Simulation summary

cubic HgTe (F-43m); PBEsol; energy relative to the P3221 structure: -44.90 meV/atom
hexagonal YPtAl (P-62m); r2SCAN (remark: doubtful); density of states within about 0.2 eV of the Fermi level: 0.632 states/eV per atom
rhombohedral InB6P2Sb5 (R3m); MACE-MPA-0 (machine-learned potential); formation energy: 0.25 eV per atom
CuPt-ordered In0.5Ga0.5Sb; PBE; volume: 33.3 Å³ per atom
trigonal SrMg2P2 (P-3m1); PBE; shear modulus (Hill average): 40.98 GPa; Young's modulus (Hill average): 98.30 GPa; elastic constant C11: 109.9 GPa; elastic constant C12: 32.16 GPa; elastic constant C13: 26.99 GPa
SnHgSTe (Pmm2), on the lattice of PbHgSTe; r2SCAN; density of states within about 0.2 eV of the Fermi level: 0.123 states/eV per atom
MoS2, sheet, -1.5% uniaxial strain along a shortest lattice vector; r2SCAN; ionization potential: 6.13 eV
α-LiAlO2 (R-3m), at 3 GPa; PBE; hole mass (harmonic mean over directions): 1.758 m_e
Si2SSe3 (C2); PBE; hole mass (harmonic mean over directions): 1.060 m_e
TiZrC2 (R-3m); r2SCAN; density of states within about 0.2 eV of the Fermi level: 0.132 states/eV per atom
In2SbBi (P4mm), at 3 GPa; PBE+D3(BJ); lattice constant a: 4.839 Å; lattice constant c: 4.567 Å; density: 8.701 g/cm³; mean distance to the nearest neighbour: 3.051 Å; shortest distance from Bi to its first shell of neighbours: 3.089 Å; longest distance from Bi to its first shell of neighbours: 3.089 Å
ordered AlTe0.25Se0.5S0.25, sheet; r2SCAN; mean distance to the nearest neighbour: 2.431 Å; height between the outermost atoms: 5.075 Å; lattice constant a: 3.801 Å; lattice constant b: 6.556 Å; mean distance from the Al site to its 4 nearest neighbours: 2.500 Å
tetragonal ordered InAs0.8Sb0.2 (I-4m2), +1.5% shear strain between [100] and [001]; PBEsol; energy relative to the unstrained cell: 0.655 meV/atom; shear stress: 0.477 GPa
tetragonal Pb3HfTi2O9 (P4mm); SevenNet-l3i5 (machine-learned potential) (remark: without LO-TO splitting); highest zone-center phonon frequency: 871 cm⁻¹
orthorhombic ordered InOCl0.5Br0.5 (Pmm2); LDA (remark: without LO-TO splitting); highest zone-center phonon frequency: 629 cm⁻¹
NaCl-type CsCl, at 1 GPa; PBE; volume: 42.0 Å³ per atom [observed: CsCl (Fm-3m) at ambient pressure: volume 43.24 Å³/atom (diffraction)]
tetragonal LuYAl2O6 (P4/mmm), at 16 GPa; PBEsol; lattice constant a: 3.580 Å; lattice constant c: 7.160 Å; density: 7.487 g/cm³; mean distance to the nearest neighbour: 1.935 Å; shortest distance from O to its first shell of neighbours: 1.779 Å; longest distance from O to its first shell of neighbours: 1.801 Å
In3GaP4 (P-43m), +2.4% biaxial strain in the (111) plane; HSE06@PBE; computed smallest direct gap: 0.918 eV [observed: In0.75Ga0.25P (P63mc): band gap 1.6 eV (nanostructure, 10 K, photoluminescence assigned to band-to-band emission)]
orthorhombic TiV2WN4 (Pmm2), -0.8% biaxial strain in the (001) plane; WC; density of states within about 0.2 eV of the Fermi level: 0.160 states/eV per atom
Fe2CoNi (Pmm2), +3.6% shear strain between [001] and [010]; EAM (force field); energy relative to the unstrained cell: 0.399 meV/atom; shear stress: 0.333 GPa
NaAuTe (P63/mmc), -0.5% uniaxial strain along [0001]; PBE; energy relative to the unstrained cell: 0.093 meV/atom; uniaxial stress, positive in tension: -0.119 GPa
cubic ordered SrHf0.5Zr0.5O3 (Fm-3m); r2SCAN; volume: 14.1 Å³ per atom
rhombohedral LiV2ZnO6 (R3); r2SCAN; net magnetic moment: 0.10 μB per atom
ThCoGa4 (Cmcm); AM05 (remark: doubtful: it includes the strain energy of another functional's geometry); formation energy: -0.54 eV per atom